Simulation summary

compound & space group & case & method & calculated band gap [eV] & measured \\
\hline
MgCdHgZnSe$_4$ & #6 & - & GW (G₀W₀@r2SCAN) & 1.66 & - \\
CsGaGeBrCl5 & P1 & on the lattice of RbGaGeBrCl5 & LDA & 2.71 & - \\
delafossite CuGaO$_2$ & - & +1% biaxial strain in the (10-10) plane, other dimensions held & r2SCAN50 & 5.68 & unstrained CuGaO2 (R-3m): band gap = 2.55 eV (powder, optical absorption) \\
In$_4$GaAl$_3$As$_8$ & #115 & on the lattice of In4GaAl3Sb8 & HSE06 & 0.00 & - \\
Ag$_2$Al & #15 & - & SOGGA11 & 0.00 & - \\
BeZnSe$_2$ & #122 & - & DD-r2SCANH & 3.98 & - \\
PdS2F & C2221 & - & HISS & 0.00 & - \\
RhIn$_2$ & #140 & - & WC & 0.00 & - \\
Cd$_3$Se$_2$Te & #44 & - & HSE06 & 1.30 & - \\
CdZnS$_2$ & #160 & +1.5% shear strain between [0001] and [11-20] & HSE06 & 2.38 & - \\
ScInGa$_2$N$_4$ & #156 & - & HSE06 & 2.22 & - \\
K4Cu4SeS3 & Imm2 & +2.4% biaxial strain in the (010) plane, other dimensions held & N12 & 0.54 & - \\
ordered chalcopyrite ZnSnP$_2$ & - & -3% uniaxial strain along [110] & HSE06 & 1.56 & unstrained ZnSnP2 (I-42d): band gap = 1.45 eV (298 K) \\
Li$_2$PbGeS$_4$ & #121 & - & PBE0 & 3.76 & band gap = 2.41 eV (tetragonal) \\
Ga2AlP2As & P3m1 & +3.6% biaxial strain in the (0001) plane, other dimensions held & DSH & 1.76 & - \\
K$_2$Na$_2$OSe & #99 & -1.6% biaxial strain in the (100) plane & vdW-DF-cx & 1.92 & - \\